Crystal & Space group & System & Functional & Volume [Å³ per atom] & expt. \\
\hline
CsCl & F$\bar{4}$3m & - & PBEsol & 56.2 & CsCl (Pm-3m): volume 34.84 Å³/atom (diffraction) \\
SrBi$_2$O$_6$ & P$\bar{3}$1m & - & PBE & 16.6 & volume 15.77 Å³/atom (diffraction) \\
delta-Pd2Al3 & P-3m1 & - & r2SCAN & 15.9 & - \\
sphalerite (ZnS) & - & uniaxial [110] strain of +1% & PBEsol & 19.2 & unstrained ZnS (F-43m): volume 19.78 Å³/atom (diffraction) \\
ZnSiN$_2$ & R3m & - & SevenNet-l3i5+D3(BJ) (machine-learned potential) & 10.5 & - \\
CsCl-type CsI & Pm$\bar{3}$m & - & r2SCAN+D3(BJ) & 47.6 & volume 47.62 Å³/atom (diffraction) \\
hcp Mg & P63/mmc & +1.5% biaxial strain in the (0001) plane & PBE+D3 & 22.6 & unstrained Mg (P63/mmc): volume 23.79 Å³/atom (diffraction) \\
Ga3Ni2 & P-3m1 & - & vdW-DF2 & 15.9 & volume 13.89 Å³/atom (diffraction) \\